Simulation summary

According to DFT-HSE06, hexagonal perovskite Nb$_{4}$Ba$_{5}$O$_{15}$ has a theoretical energy gap of 4.2 eV. When it is measured, the band gap is 3.85 eV (layered perovskite).
According to DFT-HSE06, orthorhombic BeDyCsTe$_{3}$ (No. 63) (remark: 4f levels left out) has a theoretical energy gap of 2.0 eV.
According to DFT-r2SCAN, orthorhombic InAgSeS (No. 24) has a theoretical energy gap of 0.6 eV.
At the DFT-r2SCAN level, orthorhombic NbLuN$_{2}$ (No. 62) shows a theoretical energy gap of 0.0 eV.
At the DFT-HSE06 level, Bi3O3S (R-3) shows a theoretical energy gap of 0.0 eV.
According to DFT-HSE06, AgCuHgGeTe4 (I-4) (remark: without spin-orbit coupling) has a theoretical energy gap of 0.2 eV.
According to HSE06+D3, tetragonal InZn$_{2}$LiTe$_{4}$ (No. 121) has a theoretical energy gap of 2.4 eV.
According to DD-RSH-CAM with spin-orbit coupling, Mg2CdTeSe2 (Cmc21) has a theoretical energy gap of 3.3 eV.
At the DFT-HSE06 level, tetragonal AlMg$_{30}$CuO$_{32}$ (No. 123) shows a theoretical energy gap of 3.6 eV.
At the DFT-HSE06 level, Ag2BeGeO4 (I-4) shows a theoretical energy gap of 2.2 eV.
At the DFT-HSE06 level, enargite (Cu$_{3}$AsS$_{4}$) shows a theoretical energy gap of 1.0 eV. As measured, it has a band gap of 1.24 eV.
At the DFT-HSE06 level, cubic Si$_{3}$As$_{4}$ (No. 215) shows a theoretical energy gap of 0.9 eV.
According to DFT-HSE06, BiScO4 (P2/c) has a theoretical energy gap of 2.8 eV.
At the QSGW level, LaSb3O9 (Cmcm) shows a theoretical energy gap of 5.8 eV.
According to DFT-HSE06, orthorhombic Al$_{4}$Ca$_{3}$O$_{9}$ (No. 35) has a theoretical energy gap of 5.7 eV.
At the DFT-HSE06 level, cubic SnOs (No. 198) shows a theoretical energy gap of 0.6 eV.